Compound, Space group, System, Functional, Remark, Result, expt.
tetragonal ScAl5N6, P-4m2, "neutral hydrogen interstitial (H_i), supercell of 48 atoms", WC, -, calculated max. energy gap near E_F 2.277 eV; calculated HOMO-LUMO energy gap ΔE_HL 0.000 eV, -
Mg3BN3, P63/mmc, "Mo substituting for Mg (4-fold site), 1 in 24", HSE06, -, calculated max. energy gap near E_F 1.619 eV; calculated HOMO-LUMO energy gap ΔE_HL 1.619 eV; net spin magnetisation per cell 2 μ_B, -
HfZrSn2S8, C2/m, "neutral Zr-on-Sn antisite, 24-atom cell", HSE06, -, calculated max. energy gap near E_F 0.955 eV; calculated HOMO-LUMO energy gap ΔE_HL 0.955 eV, -
breyite (CaSiO3), P-1, "Ag substituting for Ca (site 1 of 3), 1 in 6", AK13, -, calculated max. energy gap near E_F 5.223 eV; calculated HOMO-LUMO energy gap ΔE_HL 0.704 eV, -
MgCdS2, P-4m2, "Au substituting for Mg, 1 in 8", PBEsol+D3(BJ), -, calculated max. energy gap near E_F 1.028 eV; calculated HOMO-LUMO energy gap ΔE_HL 0.000 eV, -
rhombohedral Sc3GaO6, R-3, "tin atom occupying a gallium lattice site (SnGa) (site 1 of 2), 1/4 substitution", LDA, -, calculated max. energy gap near E_F 4.302 eV; calculated HOMO-LUMO energy gap ΔE_HL 0.000 eV, -
α-quartz SiO2, P3221, "germanium atom occupying an oxygen lattice site (GeO), 1/18 substitution", HSE06, -, calculated max. energy gap near E_F 2.319 eV; calculated HOMO-LUMO energy gap ΔE_HL 2.083 eV, "undoped SiO2 (quartz, P3121): band gap = 9.0 eV (approximate)"
hexagonal BaNiO3, P63mc, -, RS-DDH, -, calculated max. energy gap near E_F 3.391 eV; calculated HOMO-LUMO energy gap ΔE_HL 3.391 eV, -
Ca4PdO6, R-3c, "N substituting for O, 1 in 24", HISS, -, calculated max. energy gap near E_F 3.640 eV; calculated HOMO-LUMO energy gap ΔE_HL 3.640 eV; net spin magnetisation per cell 1 μ_B; maximum local spin moment 0.736 μ_B, -
rhombohedral Sr3NiPtO6, R-3c, -, HSE06, -, calculated max. energy gap near E_F 4.203 eV; calculated HOMO-LUMO energy gap ΔE_HL 4.203 eV; maximum local spin moment 1.740 μ_B, -
rhombohedral HgZnS2, R3m, -, r2SCANh, -, calculated max. energy gap near E_F 1.355 eV; calculated HOMO-LUMO energy gap ΔE_HL 1.355 eV, -
rhombohedral Cd3ZnSe2Te2, R3m, "neutral missing selenium atom (VSe) (site 1 of 2), supercell of 32 atoms", HSE06, -, calculated max. energy gap near E_F 1.046 eV; calculated HOMO-LUMO energy gap ΔE_HL 1.046 eV, -
monoclinic Na2BeS2, C2/c, "nitrogen atom occupying a sulfur lattice site (NS), 1/12 substitution", HSEsol, -, calculated max. energy gap near E_F 2.186 eV; calculated HOMO-LUMO energy gap ΔE_HL 2.186 eV; net spin magnetisation per cell 1 μ_B; maximum local spin moment 0.532 μ_B, -
tetragonal Zn4S2SeTe, I-4, -, r²SCAN, -, calculated max. energy gap near E_F 2.012 eV; calculated HOMO-LUMO energy gap ΔE_HL 2.012 eV, -
alpha′-Ga2S3, Cc, "mercury atom occupying a gallium lattice site (HgGa) (site 1 of 2), 1/16 substitution", HISS, -, calculated max. energy gap near E_F 2.223 eV; calculated HOMO-LUMO energy gap ΔE_HL 1.078 eV; net spin magnetisation per cell 1 μ_B; maximum local spin moment 0.530 μ_B, undoped Ga2S3 (Cc): band gap = 2.8 eV
Zn3V2O8, Cmce, "Cu substituting for Zn (site 1 of 2), 1 in 6", PBE0, -, calculated max. energy gap near E_F 4.358 eV; calculated HOMO-LUMO energy gap ΔE_HL 4.358 eV; net spin magnetisation per cell 1 μ_B; maximum local spin moment 0.771 μ_B, "undoped Zn3V2O8 (Cmce): band gap = 2.96 eV (powder, UV-vis absorption edge with integrating sphere)"
Mg3Zn4Se7, R3m, "Al substituting for Zn (site 3 of 4), 25% Al", HSE06, "doubtful: the k-mesh, or the interpolation on it, may be too coarse", calculated max. energy gap near E_F 1.879 eV, -
cubic PtN2, Pa-3, -, DD-PBE0, -, calculated max. energy gap near E_F 1.787 eV; calculated HOMO-LUMO energy gap ΔE_HL 1.787 eV, -
stannite Cu2HgSnS4, -, "lead atom occupying a tin lattice site (PbSn), 1/4 substitution", HSE06, -, calculated max. energy gap near E_F 0.382 eV; calculated HOMO-LUMO energy gap ΔE_HL 0.382 eV, "undoped Cu2HgSnS4 (I-42m): band gap = 0.83 eV (powder, UV/Vis/NIR diffuse reflectance)"
zincblende BeTe, -, -, r2SCAN50, -, calculated max. energy gap near E_F 4.975 eV; calculated HOMO-LUMO energy gap ΔE_HL 4.975 eV, "band gap = 2.8 eV (zinc blende, 300 K, indirect, optical reflection)"
orthorhombic AgAlSSe, I212121, "magnesium atom occupying an aluminum lattice site (MgAl), 1/8 substitution", HSE06, -, calculated max. energy gap near E_F 2.393 eV; calculated HOMO-LUMO energy gap ΔE_HL 0.000 eV; maximum local spin moment 0.126 μ_B, -
triclinic Cu2ZnSnS3Se, P1, "arsenic atom occupying a sulfur lattice site (AsS) (site 2 of 3), 1/12 substitution", HSE06, -, calculated max. energy gap near E_F 0.820 eV, -
rhombohedral GeAs2Te4, R-3m, -, GW (G₀W₀@r2SCAN), -, calculated max. energy gap near E_F 0.475 eV; calculated HOMO-LUMO energy gap ΔE_HL 0.475 eV, -
hexagonal Y3CuGeSe7, P63, "manganese atom occupying a copper lattice site (MnCu), 1/4 substitution", HSE06, -, calculated max. energy gap near E_F 1.301 eV; calculated HOMO-LUMO energy gap ΔE_HL 0.224 eV; net spin magnetisation per cell 4 μ_B; maximum local spin moment 4.457 μ_B, -
stannite Cu2CoSnSe4, -, -, HISS, -, calculated max. energy gap near E_F 1.660 eV; calculated HOMO-LUMO energy gap ΔE_HL 1.660 eV; maximum local spin moment 2.643 μ_B, -
orthorhombic AgAlO2, -, "indium atom occupying an aluminum lattice site (InAl), 1/8 substitution", DD-PBE0, -, calculated max. energy gap near E_F 2.944 eV; calculated HOMO-LUMO energy gap ΔE_HL 2.944 eV, "undoped AgAlO2 (orthorhombic β, Pna21): band gap = 2.95 eV"
rhombohedral LiLa2FeO6, R-3, "phosphorus atom occupying a lithium lattice site (PLi), 1/4 substitution", vdW-DF, not the ground state, calculated max. energy gap near E_F 0.737 eV; calculated HOMO-LUMO energy gap ΔE_HL 0.000 eV, -
rhombohedral Al4C3, R-3m, "chromium atom occupying an aluminum lattice site (CrAl) (4-fold site), 1/36 substitution", HSE06, -, calculated max. energy gap near E_F 1.021 eV; calculated HOMO-LUMO energy gap ΔE_HL 1.021 eV; net spin magnetisation per cell 3 μ_B; maximum local spin moment 2.420 μ_B, undoped Al4C3 (R-3m): band gap = 2.0 eV (approximate value)
monoclinic Sr2NbN3, C2/c, "iridium atom occupying a niobium lattice site (IrNb), 1/4 substitution", r2SCAN+D3(BJ)-ATM, -, calculated max. energy gap near E_F 0.671 eV; calculated HOMO-LUMO energy gap ΔE_HL 0.671 eV, -
In5AlAs4Sb2, P1, "neutral As-on-In antisite (site 1 of 5), 24-atom cell", HISS+SOC, -, calculated max. energy gap near E_F 0.266 eV; calculated HOMO-LUMO energy gap ΔE_HL 0.266 eV, -
tetragonal La2CdZnAs2O2, P-4m2, "neutral antisite arsenic on the zinc sublattice (AsZn), supercell of 32 atoms", r2SCAN0, -, calculated max. energy gap near E_F 0.478 eV; net spin magnetisation per cell 1 μ_B; maximum local spin moment 0.365 μ_B, -
orthorhombic Al5AsSb4, Imm2, "neutral missing antimony atom (VSb) (site 1 of 2), supercell of 50 atoms", r2SCAN+D3(BJ)-ATM, -, calculated max. energy gap near E_F 0.332 eV; calculated HOMO-LUMO energy gap ΔE_HL 0.261 eV, -